Simulation summary

## GaPO3ClF (No. 143)
r2SCAN+rVV10 results
volume per atom: 18.9 A^3/atom

## Mg3GeN (No. 221)
r²SCAN results
volume per atom: 15.2 A^3/atom

## Sc2Hf3GaSb3 (P63/mcm)
r2SCAN+rVV10 results
volume per atom: 20.5 A^3/atom

## TiGaAcSrO6 (No. 216)
r²SCAN results
volume per atom: 12.1 A^3/atom

## Os4Te3Se5 (R3)
r2SCAN+rVV10 results
volume per atom: 19.3 A^3/atom

## MoTi7N8 (No. 160), spin-unpolarized
r²SCAN results
volume per atom: 9.6 A^3/atom

## Bi2La (No. 64)
r²SCAN results
volume per atom: 33.6 A^3/atom

## TcPaGe (No. 129)
r²SCAN results
volume per atom: 20.2 A^3/atom

## Ir7Os8Li6 (No. 164)
r²SCAN results
volume per atom: 13.8 A^3/atom

## BN (Amm2)
r²SCAN results
volume per atom: 8.0 A^3/atom
expt.: BN (F-43m): volume 5.91 Å³/atom (diffraction)

## AuIrBa3Ra3 (No. 146)
r²SCAN results
volume per atom: 55.1 A^3/atom

## ZrBiBaRbCs2Te3 (No. 14)
r²SCAN results
volume per atom: 51.2 A^3/atom

## Li3SrC16BO3 (No. 187)
r²SCAN results
volume per atom: 9.2 A^3/atom

## LaMg9Pd2 (I41/amd)
r²SCAN results
volume per atom: 21.5 A^3/atom

## Hg2Pt (No. 123)
PBEsol results
volume per atom: 21.8 A^3/atom
expt.: volume 21.33 Å³/atom (diffraction)

## Ca2Au5Zn5 (Pmmm)
r²SCAN results
volume per atom: 18.7 A^3/atom